Simulation summary

Compound; Space group; System; Theory; Remark; Result; experiment
PtNiSi2; Pmn21; +4.5% (010) biaxial strain; GGA-PBEsol; -; "longest distance from Si to its first shell of neighbours 2.838 Å; strain normal to the (010) plane -4.188 %"; -
Cs2Pb2Br5I; Cmmm; -0.8% biaxial strain in the (010) plane; GGA-PBEsol; -; "energy relative to the unstrained cell 0.988 meV/atom; mean in-plane stress, positive in tension -0.446 GPa"; -
La2TiBiO6; R3; at a pressure of 2 GPa; MACE-MPA-0+D3(BJ) (machine-learned potential); -; volume 15.1 Å³ per atom; -
Rb3VO3; P21/c; -; PBE+U; -; computed gap between filled and empty bands at the mesh's k-points, which can be wider than the band gap (0 if under 0.1 eV) 0.79 eV; -
corundum vanadium sesquioxide; -; -; GGA-PBE; -; net magnetic moment 0.44 μB per atom; -
sinoite (disilicon dinitride oxide); -; -1.5% (010) biaxial strain; PBE0@PBE; -; computed band gap 7.53 eV; -
Fe3PtB2; Fmm2; -; GGA-PBEsol; -; computed band gap 0.00 eV; -
ordered Mg0.5Zn0.5O; R3m; at a pressure of 8 GPa; r²SCAN; -; hole mass (harmonic mean over directions) 0.932 m_e; -
Ni6SbTe2; I4mm; applied [001]–[100] shear of +3.38%; PET-OMAD-S (machine-learned potential); -; "energy relative to the unstrained cell 2.672 meV/atom; shear stress 1.710 GPa"; -
ordered CuS0.5Se0.5; P3m1; -2.25% (0001) biaxial strain; r²SCAN; -; density of states within about 0.4 eV of the Fermi level 0.316 states/eV per atom; -
AgCu5Sn2; Pm; +1.5% uniaxial strain along [100], other dimensions held; LDA; -; "density of states within about 0.2 eV of the Fermi level 0.266 states/eV per atom; energy relative to the unstrained cell 1.166 meV/atom; uniaxial stress, positive in tension 2.052 GPa"; -
MoNbN2; P3m1; -; MACE-MPA-0 (machine-learned potential); -; "elastic constant C44 9.71 GPa; Poisson's ratio (Hill average) 0.445; longitudinal speed of sound in a polycrystal 5.480 km/s; transverse speed of sound in a polycrystal 1.728 km/s; elastic Debye temperature 252.2 K"; -
MgSc2NbO6; R32; -; r²SCAN; -; computed band gap 0.00 eV; -
Ga7AlP6Sb2; Pm; -3% equibiaxial strain in (001), other strain components zero; GFN1-xTB (tight binding); -; "energy relative to the unstrained cell 22.06 meV/atom; mean in-plane stress, positive in tension -5.357 GPa"; -
tungsten mononitride; P63mc; -; r²SCAN; -; volume 11.8 Å³ per atom; WN (P-6m2): volume 10.23 Å³/atom (diffraction)
Cr3Hf2ZrN6; Amm2; at a pressure of 4 GPa; GGA-PBEsol; doubtful; net magnetic moment 0.41 μB per atom; -
TiMoRu2; P4/mmm; +3% uniaxial strain along [001], other dimensions held; PET-OMAD-S (machine-learned potential); -; "energy relative to the unstrained cell 13.49 meV/atom; uniaxial stress, positive in tension 9.809 GPa"; -
Al2Cu; P4/mmm; -; PBE+D3(BJ); doubtful: it includes the strain energy of another functional's geometry; energy relative to the I4/mcm structure 169.1 meV/atom; -
cubic lanthanum aluminate; -; -; AM05; -; computed band gap 3.49 eV; LaAlO3 (amorphous): band gap 5.6 eV
Ga3Al3As5Sb; P3m1; +2% biaxial strain in the (0001) plane, other dimensions held; GFN1-xTB (tight binding); without LO-TO splitting; highest zone-center phonon frequency 335 cm⁻¹; -
LiBiMoO6; Imma; -; GGA-PBEsol; -; formation energy -1.46 eV per atom; -
Sn5Si2C3; Cm; -; PET-MAD-S 1.6 (machine-learned potential); "doubtful: it relaxed to a cell whose proportions differ from the given one's by over 8%; without LO-TO splitting"; highest zone-center phonon frequency 1133 cm⁻¹; -
SnSi6C7; I-4m2; +2% (001) biaxial strain; PET-OMat-S (machine-learned potential); -; volume 11.5 Å³ per atom; -
GeSn2SiO8; C2/m; -; MACE-MPA-0 (machine-learned potential); -; volume 10.6 Å³ per atom; -
Ta6V3Co3C2; Imm2; -; GGA-PBE; -; formation energy -0.40 eV per atom; -
ordered AlP0.75As0.25; Pm; -; PET-MAD-S 1.6+D3(BJ) (machine-learned potential); -; bulk modulus 81 GPa; -
CoNiSi2; P21; -; GGA-PBEsol; -; computed band gap 0.00 eV; -
ordered Ge0.5Si2.5N4; I-4; -; LDA; -; volume 9.7 Å³ per atom; -
Cu5In4Sn; Cm; -; LDA; -; density of states within about 0.2 eV of the Fermi level 0.298 states/eV per atom; -
NiCu; Pm-3m; -; GGA-PBE; doubtful: it includes the strain energy of another functional's geometry; energy relative to the P4/nmm structure 72.76 meV/atom; -
L12 ScIr3; -; -; optB86b-vdW; -; computed band gap 0.00 eV; -
cubic strontium titanate; Pm-3m; -0.75% (111) biaxial strain; PBE0; -; computed smallest direct gap 4.417 eV; unstrained SrTiO3 (cubic perovskite, Pm-3m): smallest direct gap 3.75 eV